* B1 N1 (F4̄3m), (110) slab, film 16.7 angstroms in thickness: HSE06@PBE calculated direct gap Eg,dir 4.570 eV [experiment: B1 N1 (hexagonal (layered), P63/mmc): smallest direct gap 6.42 eV (film, 300 K, photocurrent excitation spectroscopy)]
* Ba1 Si1 (Cmcm): SCAN DOS within ~0.2 eV of EF 0.249 states/eV per atom
* O3 Sc2 (C2/m), (100) slab, film 5.6 angstroms in thickness: DFT-PBEsol electron affinity χ 2.58 eV
* double perovskite Ba₂ScNbO₆, titanium-for-scandium substitution (Ti_Sc), 1 out of 4: SevenNet-0 (machine-learned potential) substitution energy 1.05 eV
* ordered Mg₀.₂₅Zn₀.₇₅O (Pm3̄m): DFT-HSE06 (remark: doubtful: it includes the strain energy of another functional's geometry) ΔH_mix relative to MgO (Fm3̄m) and ZnO (Fm3̄m) -3.442 meV per atom
* Cd2 S2 Se1 Sn1 (I4mm), silver-for-tin substitution (Ag_Sn), 1 out of 5: DFT-PBEsol unit-cell edge length a 3.923 Å, c lattice constant 16.60 Å, mean dopant–neighbour distance over the 6 closest atoms 2.752 Å, relative change in mean atomic volume -2.435 %
* β-NiMn, (110) slab, film 8.1 angstroms in thickness: DFT-PBEsol work function 4.73 eV
* calcite-type InBO₃ (R3̄c), mercury-for-boron substitution (Hg_B), 1 out of 8: AM05 (remark: doubtful: it includes the strain energy of another functional's geometry) substitution energy 9.19 eV
* Bi1 Li2 Nb1 O6 (R3̄), (112̄0) slab, film 7.9 angstroms in thickness: DFT-r2SCAN electron affinity χ 5.81 eV
* ordered MgGa₀.₅Al₁.₅O₄ (R3̄m): DFT-PBEsol mean atomic volume 9.8 Å³/atom
* As1 K4 P1 Zn1 (R3m), (112̄0) slab, film 14.1 angstroms in thickness: DFT-PBEsol valence band maximum below the vacuum level 2.87 eV
* ZrTiN2 (P-6m2): DFT-PBEsol DOS within ~0.2 eV of EF 0.274 states/eV per atom
* ordered Si₀.₅Ge₀.₂₅Sn₀.₂₅ (P3m1): revTPSS (remark: doubtful: the average over energy may be far from the value at the Fermi level itself, and can even change the other way) DOS within ~0.4 eV of EF 0.136 states/eV per atom
* C1 N1 Ti1 V1 (R3m), (112̄0) slab, film 4.4 angstroms in thickness: DFT-PBEsol mean nearest-neighbour (NN) spacing 1.988 Å, slab thickness between the outermost nuclei 3.061 Å, closest atom–atom distance 1.929 Å
* Ni6CdHg2Pb3 (P-6m2): DFT-PBEsol (remark: doubtful: it includes the strain energy of another functional's geometry) ΔH_mix relative to Ni₂CdPb (P6̄m2) and Ni₂HgPb (P6̄m2) -1.570 meV per atom
* ordered W₀.₅Mo₀.₅O₃ (P4mm), tantalum-for-molybdenum substitution (Ta_Mo), 1 out of 4: DFT-r2SCAN substitution energy -1.42 eV
* Al3 As2 P1 (P3m1), neutral phosphorus vacancy (V_P), supercell of 54 atoms: DFT-PBE average outward displacement of the defect's nearest neighbors -0.128 Å, largest displacement of a host atom 0.464 Å
* beta-brass (CuZn), (110) slab, film 12.5 angstroms in thickness: r²SCAN+D3(BJ) work function 4.70 eV
* zincblende ZnO, (110) slab, film 9.8 angstroms in thickness: DFT-PBE electron affinity χ 4.82 eV [experiment: ZnO (P63mc): electron affinity 4.2 eV]
* O2 Sn1 (P3₁21): PW91 (remark: doubtful: it includes the strain energy of another functional's geometry) formation energy from the elements -1.28 eV atom⁻¹ [experiment: O2 Sn1 (rutile, P42/mnm): formation enthalpy -138.8 kcal/mol]
* C2 Te1 Zn5 (P31m), neutral tellurium-on-carbon antisite (Te_C), biaxial ε∥ = -2%, (0001) plane in the ordered lattice's basis, cell size 24 atoms: DFT-HSE06 calculated HOMO-LUMO energy gap ΔEHL 0.000 eV
* ordered CuCl₀.₅Br₀.₅ (Pmc2₁), (010) slab, film 13.2 angstroms in thickness: DFT-PBEsol electron affinity χ 4.19 eV
* ZrTiGe2Si2 (C2), (100) surface, 6.6 Å film: DFT (LDA) work function 4.37 eV
* ordered Cd₀.₅Zn₀.₅Se₀.₅Te₀.₅ (R3m), antimony-for-zinc substitution (Sb_Zn), 1 out of 7: DFT (LDA) (remark: doubtful: it includes the strain energy of another functional's geometry) substitution energy 2.70 eV
* Ba1 O6 Pb1 Ti2 (Imm2): DFT-PBE (remark: doubtful: the cell and its end members may not have kept one structure) ΔH_mix relative to BaTiO₃ (Amm2) and PbTiO₃ (Amm2) 0.482 meV per atom
* Ni, (001) slab, film 7.0 angstroms in thickness: DFT-PBE mean nearest-neighbour (NN) spacing 2.444 Å, slab thickness between the outermost nuclei 5.178 Å, closest atom–atom distance 2.444 Å
* O5 Ta2 (Pbam), neutral oxygen vacancy (V_O) (site 3 of 3), supercell of 28 atoms: PBE0@PBE calculated maximum bandgap in the neighbourhood of the Fermi energy 2.966 eV, calculated HOMO-LUMO energy gap ΔEHL 2.800 eV [experiment: undoped O5 Ta2 (phase not stated): band gap 3.9 eV]
* zinc-blende AlAs (F-43m): DFT-r2SCAN mean atomic volume 22.9 Å³/atom [experiment: volume 22.67 Å³/atom (diffraction)]
* β-TiCl₃, zirconium-for-titanium substitution (Zr_Ti), with 25% zirconium: DFT-PBE (remark: doubtful) DOS within ~0.4 eV of EF 0.449 states/eV per atom
* corundum-type Ga₂O₃, (0001) slab, film 9.1 angstroms in thickness: PBE+D3(BJ) electron affinity χ 4.21 eV [experiment: Ga2O3 (C2/m): electron affinity 4 eV]
* Ag3 Cl4 Cu1 (P4̄3m): HSE03 calculated bandgap 1.89 eV
* Bi1 Sb1 Sn1 Te4 (R3m), two-dimensional (2D) nanosheet, 1L: HSEsol (remark: doubtful) electron affinity χ 4.43 eV